DFT results

compound, symmetry, case, observed, method, remark, result
ScInO3, "R32, rhombohedral", +1% biaxial strain in the (0001) plane, -, DFT-r2SCAN, -, electron band mass 0.37 m_0
tin dioxide, "C2221, orthorhombic", -, "SnO2 (rutile, P42/mnm): band gap = 3.8 eV (powder, UV-vis-NIR diffuse reflectance)", DFT-r2SCAN, -, computed band gap 2.8 eV
SnBiSbS4, -, free-standing 2D crystal, -, DFT-r2SCAN, doubtful, ionisation energy 6.0 eV
cubic perovskite strontium zirconate, -, -, SrZrO3 (Pnma): formation enthalpy = -1767.3 kJ/mol (298 K), DFT-PBEsol, -, enthalpy of formation -3.3 eV/atom
Ga8P5As2Sb, "R3m, rhombohedral", -, -, PET-OMat-S (machine-learned potential), -, cell volume per atom 23 Å3/atom
MoReS4, "R3m, rhombohedral", -, -, optB88-vdW, -, cell volume per atom 18 Å3/atom
GeBi2S2Te2, -, "free-standing 2D crystal, +3.2% uniaxial strain in its plane, at right angles to a shortest lattice vector", -, DFT-PBEsol, without LO-TO splitting, highest optical phonon frequency at Γ 233 cm-1
Sn3SiO8, "Cmmm, orthorhombic", +1% biaxial strain in the (100) plane, -, rigid-ion Morse (force field), -, cell volume per atom 11 Å3/atom
InGaSSe, -, "free-standing 2D crystal, -1% biaxial strain in its plane", -, DFT-PBEsol, -, electron band mass 0.22 m_0
CuMnV2S7, C2, -, -, r²SCAN+rVV10, -, magnetic moment per atom 0.4 μ_B/atom
Ac2ZnSn, "Fm-3m, cubic", -, -, LAK, doubtful: it includes the strain energy of another functional's geometry, enthalpy of formation -0.4 eV/atom
Ga6PAs5, "P3m1, trigonal", -, -, DFT-r2SCAN, -, hole effective mass m_h* harmonically averaged over directions 0.141 m_0
HfW2Si6, "C2/m, monoclinic", -, -, PET-OMat-S (machine-learned potential), -, cell volume per atom 15 Å3/atom
HfSiC2, "P63mc, hexagonal", P3m1 order with 50% unlike pairs, -, DFT-PBE, -, "E − E(P3m1 order, 25% unlike pairs) 60.95 meV per atom"
NiAs-type aluminum phosphide, -, -, -, WC, -, Fermi-level density of states 0.172 states/eV per atom; average band velocity magnitude at E_F 5.792 10⁵ m/s; relative energy vs. the wurtzite polymorph 183.6 meV per atom
MgZn4O5, "Cm, monoclinic", +1% biaxial strain in the (100) plane, -, AM05, -, hole effective mass m_h* harmonically averaged over directions 0.581 m_0
Mg3ZnSSe3, "R3m, rhombohedral", -, -, revTPSS, doubtful: it includes the strain energy of another functional's geometry, enthalpy of formation -1.2 eV/atom
Ti3Co3Ge2Si, "P-62m, hexagonal", -, -, PW91, -, magnetic moment per atom 0.1 μ_B/atom
ScTaFeCo, "P4mm, tetragonal", -, -, PET-OMat-S (machine-learned potential), -, lowest optical-branch frequency at the BZ center (negative for an imaginary mode) 115.4 cm-1
W3MoS8, Imm2, +0.75% shear strain between [100] and [010], -, GFN1-xTB (tight binding), -, hole effective mass m_h* harmonically averaged over directions 1.014 m_0
Hf2ZrSi3O12, "P1, triclinic", -, -, DFT-PBEsol, -, computed band gap 4.7 eV
Sc3InN4, "R-3m, rhombohedral", +2.4% uniaxial strain along [1-100], -, PET-OMat-S (machine-learned potential), -, ΔE vs. the undeformed cell 6.433 meV per atom; uniaxial stress (tension positive) 7.163 GPa
Ag2Cu2OS, "Cmm2, orthorhombic", -2% uniaxial strain along [100], -, DFT-PBE, -, hole effective mass m_h* harmonically averaged over directions 0.365 m_0; ΔE vs. the undeformed cell 0.525 meV per atom; uniaxial stress (tension positive) -0.411 GPa
InAl5N6, "Cm, monoclinic", -1.2% biaxial strain in the (100) plane, -, vdW-DF-cx, doubtful, hole effective mass m_h* harmonically averaged over directions 0.929 m_0